DFT results

We ran r2SCAN on Pb4S2SeTe in C2/m (remark: doubtful) and found that its electron effective mass is 0.16 m_e.

When TaW5Ti2 in I4/mmm is calculated with HSE06, the lowest optical phonon at the zone centre (negative if imaginary) is 121.1 cm⁻¹.

We ran r2SCAN on BaCaCdSb2 in Cmc21 and found that its lowest optical phonon at the zone centre (negative if imaginary) is 51.27 cm⁻¹.

We ran BEEF-vdW on Li2MgHgN2 in R3m and found that its formation energy is -0.11 eV/atom.

We ran rVV10 on LiMn3S4F2 in P-3m1 (-2% axial strain in the [11-20] direction) and found that its density of states within about 0.2 eV of the Fermi level is 0.372 states/eV per atom, its spin polarisation near the Fermi level is 65.76 %, its largest spin moment on one atom is 3.979 μB, its energy relative to the unstrained cell is 1.373 meV/atom and its uniaxial stress, positive in tension is -1.497 GPa.

When Hg3ZnTe4 in Pm is calculated with r2SCAN, the theoretical band gap is 0.00 eV.

When CdF2 in Pnma is calculated with PBEsol, the highest zone-centre vibration of the computed cell is 397.1 cm⁻¹.

We ran HSE06 on ordered Ga0.25Al0.75Sb in Cm and found that its theoretical smallest direct gap is 1.050 eV.

When AlNbO4 in F-43m is calculated with PBE0-1/3, the volume is 23.2 Å³/atom.

We ran PET-OMat-S (machine-learned potential) on PtNiCuRu in Pmmm (remark: doubtful: the cell and its end members may not have kept one structure) and found that its energy of mixing from PtNiCu2 and PtNiRu2 in the P4/mmm structure is 120.2 meV/atom.

When Ca6GeO8 in Fm-3m is calculated with r2SCAN+rVV10 (remark: doubtful: it includes the strain energy of another functional's geometry), the formation energy is -3.04 eV/atom.

We ran PBEsol on ZnIn2GeO6 in R-3 and found that its shear modulus (Hill average) is 65.53 GPa, its Young's modulus (Hill average) is 171.1 GPa, its elastic constant C11 is 288.2 GPa, its elastic constant C12 is 144.0 GPa and its elastic constant C13 is 71.74 GPa.

We ran PBEsol on MgSc3Ir2 in P4/mmm and found that its resistivity at 300 K is 17.8 μΩ cm.

When Mo3S5Se in P3m1 is calculated with RS-DDH, the theoretical smallest direct gap is 1.564 eV.

We ran r2SCAN on BeZn3SeTe3 in R3m and found that its lowest optical phonon at the zone centre (negative if imaginary) is 37.90 cm⁻¹, its mean electronic relative permittivity is 7.275 and its long-wavelength refractive index (mean over directions) is 2.697.

We ran LDA on K2AgSbO4 in I-4 and found that its volume is 17.1 Å³/atom.

We ran PBEsol on SrCaLa2Pd4As4 in C2/m and found that its longitudinal speed of sound in a polycrystal is 4.298 km/s, its transverse speed of sound in a polycrystal is 2.221 km/s and its elastic Debye temperature is 265.0 K.

When CdI2-type SiS2 in P-3m1 is calculated with HSE06+D3(BJ), the theoretical band gap is 2.24 eV.

We ran PET-MAD-S 1.6 (machine-learned potential) on PbCdSn2Se4 in P2/m (+0.75% axial strain in the [100] direction) and found that its energy relative to the unstrained cell is 0.241 meV/atom and its uniaxial stress, positive in tension is 0.386 GPa.

We ran PBEsol on VAsP in C2/m and found that its shear modulus (Hill average) is 107.9 GPa, its Young's modulus (Hill average) is 259.9 GPa, its Poisson's ratio (Hill average) is 0.205, its longitudinal speed of sound in a polycrystal is 6.986 km/s, its transverse speed of sound in a polycrystal is 4.257 km/s and its elastic Debye temperature is 573.0 K.

When scheelite-type CaWO4 is calculated with PBEsol, the volume is 12.8 Å³/atom. As measured, CaWO4 (I41/a) has a volume of 13.02 Å³/atom (298 K, diffraction).

When baddeleyite-type TiO2 in P21/c (+1.5% (001) biaxial strain) is calculated with MGGAC, the theoretical smallest direct gap is 2.885 eV. As measured, unstrained TiO2 (anatase, I41/amd) has a smallest direct gap of 3.5 eV.

When Mg2ZnO3 in P-6m2 (under biaxial strain of +2% in the (0001) plane, other dimensions fixed) is calculated with revTPSS, the theoretical smallest direct gap is 2.331 eV.

When KVBrCl5 in Imm2 is calculated with HSE06, the volume is 31.4 Å³/atom.

When Hf2ZrS4Te2 in P3m1 (at 2 GPa) is calculated with r2SCAN+D3(BJ) (remark: without LO-TO splitting), the highest zone-center phonon is 326 cm-1.

When Ga5N3O3 in Pmm2 is calculated with MS0, the formation energy is -1.13 eV/atom.

When BeCd3Se2Te2 in Pmm2 is calculated with r2SCAN, the lowest optical phonon at the zone centre (negative if imaginary) is 29.76 cm⁻¹.

When CdHg3SeS2Te in Cm is calculated with HSE06, the hole mass (harmonic mean over directions) is 0.103 m_e and the energy of mixing from CdHg3Se3Te and CdHg3S3Te in the R3m structure is 2.583 meV/atom.

We ran r2SCAN on orthorhombic BeSiN2 in Pna21 (-1.6% biaxial strain in the (001) plane) and found that its longest distance from Be to its first shell of neighbours is 1.775 Å and its strain normal to the (001) plane is 0.461 %.

When BaAsO3 in Fm-3m is calculated with MACE-MPA-0 (machine-learned potential), the bulk modulus is 142 GPa.

When TiCu2Ni2 in I4/mmm (on the lattice of TiCu2Al2) is calculated with PBEsol, the lowest optical phonon at the zone centre (negative if imaginary) is 114.4 cm⁻¹.

When Na2TiTeO6 in Fm-3m is calculated with PBEsol (remark: without LO-TO splitting), the highest zone-center phonon is 887 cm-1.